First-principles data

KTlI2 (space group P-3m1) | MACE-MPA-0 (machine-learned potential) | mean atomic volume: 46.3 Å³ per atom
B20 cobalt monosilicide, under biaxial strain of +3.6% in the (001) plane | MACE-MPA-0 (machine-learned potential) | mean atomic volume: 11.2 Å³ per atom
Pb4SSe3 (space group Pmm2) | rev-vdW-DF2 | mean atomic volume: 28.7 Å³ per atom
MgCo2O3 (space group Cmc21) | PBEsol | mean atomic volume: 11.0 Å³ per atom
SrAgBi (space group P63/mmc) | r2SCAN | mean atomic volume: 30.3 Å³ per atom; vs observed: volume = 29.10 Å³/atom (diffraction)
ordered Ba0.5Sr0.5TiO3 (space group Imm2) | PBEsol | mean atomic volume: 12.3 Å³ per atom
RbLuTi2O6 (space group Amm2) | PBEsol+U | mean atomic volume: 11.9 Å³ per atom
Ti3V2CN4 (space group R-3m) | LDA | mean atomic volume: 8.8 Å³ per atom